Q: What does PBEsol give for Pb2Si3Ge5 (I-4m2, no. 119)?
A: The theoretical density is 5.757 g cm⁻³, the ⟨dNN⟩ is 2.484 Å, the lattice constant a is 4.099 Å, the c lattice constant is 29.59 Å and the average of the 4 shortest interatomic distances from the Pb site is 2.671 Å.

Task: estimate the PBEsol result for YFe5 (P6/mmm).
Answer: theoretical density 7.553 g cm⁻³, ⟨dNN⟩ 2.476 Å, lattice constant a 4.903 Å, c lattice constant 3.887 Å and first-shell ⟨d⟩ at the Fe site 2.420 Å
In experiments on it, a = 4.87, c = 4.06 Å (diffraction).

Task: estimate the PBE result for magnesium dioxide (P42/mnm, no. 136).
Answer: theoretical density 2.643 g cm⁻³, ⟨dNN⟩ 1.995 Å, lattice constant a 4.764 Å, c lattice constant 3.118 Å and shortest interatomic distance involving Mg 1.995 Å
In experiments on MgO2 (Pa-3), the density is 3.3 g/cm³.

Task: estimate the r2SCAN result for wurtzite aluminium antimonide.
Answer: theoretical density 4.178 g cm⁻³, ⟨dNN⟩ 2.675 Å, lattice constant a 4.359 Å, c lattice constant 7.186 Å and average of the 4 shortest interatomic distances from the Sb site 2.678 Å
In experiments on AlSb (zincblende, F-43m), the density is 4.22 g/cm³.

Task: estimate the PBE result for In2BAlN4 (Pm, no. 6).
Answer: theoretical density 5.556 g cm⁻³, ⟨dNN⟩ 1.800 Å, lattice constant a 5.332 Å, unit cell dimension b 3.290 Å, c lattice constant 5.512 Å and lattice angle β of the conventional cell 91.34 degrees

Task: estimate the PBEsol result for YBi2Pb (P4/mmm, no. 123).
Answer: theoretical density 10.34 g cm⁻³, ⟨dNN⟩ 3.365 Å, lattice constant a 5.133 Å, c lattice constant 4.352 Å and average of the 12 shortest interatomic distances from the Y site 3.453 Å

Q: What does PBEsol give for VTaO4 (P-4m2)?
A: The theoretical density is 8.365 g cm⁻³, the ⟨dNN⟩ is 1.980 Å, the lattice constant a is 3.424 Å, the c lattice constant is 5.010 Å and the average of the 4 shortest interatomic distances from the V site is 1.995 Å.

Q: What does PBEsol give for Ir2NiCoAl8 (C222, no. 21)?
A: The theoretical density is 6.653 g cm⁻³, the ⟨dNN⟩ is 2.507 Å, the lattice constant a is 5.192 Å, the unit cell dimension b is 8.307 Å, the c lattice constant is 8.309 Å and the average of the 10 shortest interatomic distances from the Co site is 2.522 Å.